First-principles data

AM05 gives monoclinic ZrTi7N8 [P2/m] (uniaxial strain ε = +3.6% along [001]) an average DOS within approximately ±0.4 eV of the Fermi level of 0.399 states/eV per atom.

DFT-PBE gives orthorhombic Ba4MgZr5O15 [Cmmm] an electron effective mass of 0.83 m₀.

DFT-PBEsol predicts that akimotoite (MgSiO3) [R-3] has a heat of formation of -2.87 eV/atom. In the lab, it shows a formation enthalpy of -1490 kJ/mol (ilmenite, 298 K).

DFT-PBEsol gives rhombohedral In5N2As3 [R3m] a theoretical E_g of 0.00 eV.

DFT-PBE predicts that tetragonal Sr2TiSnO6 [I4/m] has a length of lattice vector a of 5.650 angstrom, a c-axis length of 8.105 angstrom, a crystal density of 5.620 g/cm^3, an average nearest-neighbor distance ⟨d_NN⟩ of 2.117 angstrom, a d_min(Sn–first shell) of 2.070 angstrom and a distance from Sn to its farthest first-shell neighbor of 2.073 angstrom.

DFT-PBEsol predicts that rock-salt lithium hydride (uniaxial strain ε = +0.8% along [111]) has a static relative permittivity of 14.2. When unstrained LiH (Fm-3m) is measured, the static permittivity is 13.2 (298 K, 6Li isotope).

DFT-r2SCAN gives hexagonal Cu2Cd5 [P63/mmc] an average DOS within approximately ±0.4 eV of the Fermi level of 0.243 states/eV per atom.

DFT-PBEsol gives α-quartz-type carbon dioxide (at 5 GPa) (remark: without LO-TO splitting) a top zone-centre optical mode of 1199 cm^-1. Experiment gives CO2 (alpha-CO2 (cubic), Pa-3) a highest zone-centre phonon of 2344 cm⁻¹ (film, 65 K, infrared transmission spectroscopy).

SCC-DFTB (tight binding) predicts that silicon-XII has an atomic volume of 18.2 Å^3/atom. In the lab, Si (Fd-3m) shows a volume of 20.02 Å³/atom (298 K, diffraction).

DFT-PBEsol predicts that NaCl-type cadmium sulfide has an atomic volume of 19.9 Å^3/atom. In experiments on CdS (F-43m), the volume is 24.81 Å³/atom (diffraction).

DFT-PBEsol gives rhombohedral ScAl2GaO6 [R3] a hole effective mass (harmonic mean over directions) of 1.685 m₀, a shear modulus (VRH average) of 106.5 GPa, an aggregate Young's modulus Y (VRH) of 274.6 GPa, a C11 of 388.8 GPa and a C12 of 174.1 GPa.

DFT-PBEsol predicts that tetragonal ScInN2 [P4/mmm] has a K_0 of 194 GPa.